Within DD-RSH-CAM, Sr2Sc2O5 in P4/mmm, tetragonal (-2% uniaxial strain along [100]) is found to have a calculated direct gap Eg,dir of 4.860 eV. Within DD-RSH-CAM, C20H12N4S4 in C2/c is found to have a calculated direct gap Eg,dir of 2.533 eV. Within HSE06, rock-salt ZnO in Fm-3m, cubic (+1.5% uniaxial strain along [001]) is found to have a calculated direct gap Eg,dir of 3.814 eV, an E(ε) − E(0) of 0.900 meV per atom and a longitudinal stress in uniaxial tension (+) or compression (−) of 1.966 GPa. In experiments on unstrained ZnO (P63mc), the band gap is 3.37 eV (powder, 10 K, photoluminescence). Within GW (G0W0 from r2SCAN), MgSbTe2Cl in C2/m is found to have a calculated direct gap Eg,dir of 2.154 eV. Within HSE06, MgCd3S2Se2 in R3m (+2% biaxial strain in the (0001) plane) is found to have a calculated direct gap Eg,dir of 1.268 eV, an E(ε) − E(0) of 6.234 meV per atom and a mean in-plane stress (negative in compression) of 2.508 GPa. Within optB86b-vdW, C4H16B5NO11 in P1, triclinic (-1.5% biaxial strain in the (001) plane) is found to have a calculated direct gap Eg,dir of 5.466 eV. SrO in P6_3/mmc, hexagonal was studied in DD-r2SCANH, where its calculated direct gap Eg,dir equals 5.602 eV and its median optical transition energy equals 11.29 eV. Experiment gives SrO (Fm-3m) a smallest direct gap of 5.79 eV (at X, at an unstated temperature, by optical measurements, on a single crystal). Mg3ZnPb2S4Se2 in P1, triclinic (-1.5% biaxial strain in the (001) plane) was studied in TPSSh, where its calculated direct gap Eg,dir equals 2.604 eV. MoSiGe in P3_212, trigonal (+0.75% biaxial strain in the (11-20) plane) was studied in HSE06, where its calculated direct gap Eg,dir equals 0.957 eV. Ga2AsBi in I-42d, tetragonal (at 4.5 GPa) was studied in SOGGA11-X, where its calculated direct gap Eg,dir equals 1.706 eV. Within LDA, KHCl2 in R-3m, rhombohedral is found to have a calculated direct gap Eg,dir of 5.231 eV. Within HSE06+D3, S in Cmcm, orthorhombic is found to have a calculated direct gap Eg,dir of 2.056 eV and a median optical transition energy of 4.549 eV. Within r2SCAN, Pb5SnS5Se in P3m1 is found to have a calculated direct gap Eg,dir of 0.283 eV. Within evGW0@r2SCAN, Na2Se5 in C2/m, monoclinic (+1.5% shear strain between [001] and [010]) is found to have a calculated direct gap Eg,dir of 1.852 eV and a median optical transition energy of 3.705 eV. Within r2SCAN, Pb2Hg4SSe5 in P3m1, trigonal is found to have a calculated direct gap Eg,dir of 0.163 eV. Ag3P11 in Cm, monoclinic (-1.5% biaxial strain in the (001) plane) was studied in PBE0, where its calculated direct gap Eg,dir equals 2.586 eV. LiIn3Sb2Te2 in P-4m2 was studied in SCAN+rVV10, where its calculated direct gap Eg,dir equals 0.383 eV. Within evGW0@r2SCAN, Au5ScS4 in P-1 is found to have a calculated direct gap Eg,dir of 1.412 eV. LuSbO4 in P2/c was studied in PBEsol, where its calculated direct gap Eg,dir equals 2.345 eV. PbHfO3 in Ima2 was studied in HSE06, where its calculated direct gap Eg,dir equals 3.571 eV and its directional harmonic mean hole mass ⟨1/mh*⟩⁻¹ equals 1.306 mₑ. Measurements on PbHfO3 (perovskite, Pbam) find a band gap of 3.4 eV (optical measurement). Fr2TeCl6 in Fm-3m, cubic (+0.8% biaxial strain in the (110) plane) was studied in HSE06, where its calculated direct gap Eg,dir equals 3.744 eV and its median optical transition energy equals 8.981 eV. SrAg2Te2 in I4/mmm, tetragonal was studied in GW (G0W0 from r2SCAN), where its calculated direct gap Eg,dir equals 1.322 eV. Rb2PbTe2 in Ibam was studied in ωB97X, where its calculated direct gap Eg,dir equals 5.510 eV. Ge4SeTe3 in Pmc2_1, orthorhombic (+1.5% biaxial strain in the (001) plane) was studied in HSE06, where its calculated direct gap Eg,dir equals 0.837 eV.